AuSrH3 (space group Pm-3m) by PBEsol → mean atomic volume 12 Å^3/atom
InCuTa2O6 (space group R32) by PBE → mean atomic volume 13 Å^3/atom
10H-ZnS (space group P63mc), -0.5% uniaxial strain along [11-20] by r²SCAN → lattice parameter a 3.810 Å, cell parameter along the c axis 31.14 Å, theoretical density 4.147 g/cm3, mean nearest-neighbour distance 2.330 Å, minimum distance from S to its nearest neighbors 2.329 Å, d_max from S to its first coordination shell 2.337 Å [measured: unstrained ZnS (wurtzite 10H, P63mc): a = 3.824, c = 31.2 Å; unstrained ZnS (wurtzite 2H, P63mc): density = 4.09 g/cm³ (X-ray density)]
K2YTe2F (space group Cmmm) by PBEsol → theoretical density 4.013 g/cm3, mean nearest-neighbour distance 2.808 Å, lattice parameter a 8.630 Å, cell parameter along the b axis 9.012 Å, cell parameter along the c axis 4.696 Å, average distance from the K site to its 8 nearest neighbors 3.333 Å
PbSi4CGe4 (space group R3m), at 6 GPa by PBE → D(E) averaged from about 0.2 eV below to about 0.2 eV above E_F 0.235 states/eV per atom
rock-salt AgI, +0.8% isotropic strain within the (001) plane by GLLB-SC → calculated minimum direct band gap 2.886 eV [measured: unstrained AgI (P63mc): band gap = 2.8 eV]
Na3AsS4 (space group P-421c), +1.2% biaxial strain in the (100) plane by HSE06@PBE → calculated electronic band gap 2.6 eV
Mg2CdZnO4 (space group P4/mmm) by PBEsol (remark: without LO-TO splitting) → ω_max(Γ) 549 1/cm
LaAlH6 (space group R-3m), +1% isotropic strain within the (0001) plane by PBEsol → energy difference ΔE with respect to the unstrained lattice 0.817 meV atom⁻¹, average of the two in-plane principal stresses (tension taken as positive) 1.617 GPa
Hf2WMo3N6 (space group P3m1), at 4.5 GPa by r²SCAN → ΔV/V -1.346 %
Cd2I3Cl (space group R-3m) by PBE+D3(BJ) → bulk modulus 17 GPa
2H-SiC (space group P63mc), -1.5% [11-20] uniaxial strain, lateral dimensions fixed by GW (G0W0 from PBE) → calculated electronic band gap 3.0 eV [measured: unstrained SiC (2H, P63mc): band gap = 3.3 eV]
YLiTi2O6 (space group Pmn21) by r²SCAN → directional harmonic mean hole mass ⟨1/m_h*⟩⁻¹ 1.764 m₀
Ge3Ga2Te6 (space group R3m), +1% isotropic strain within the (0001) plane by rev-vdW-DF2 → calculated electronic band gap 0.0 eV
B6N5P (space group R3), -2.4% isotropic strain within the (0001) plane by GW (G0W0 from PBEsol) → calculated electronic band gap 4.5 eV
A15 Cr3Ge, -3% [110] uniaxial strain, lateral dimensions fixed by PBEsol → calculated electronic band gap 0.0 eV [measured: unstrained Cr3Ge (A15, Pm-3n): band gap = 0 eV (a metal, no gap)]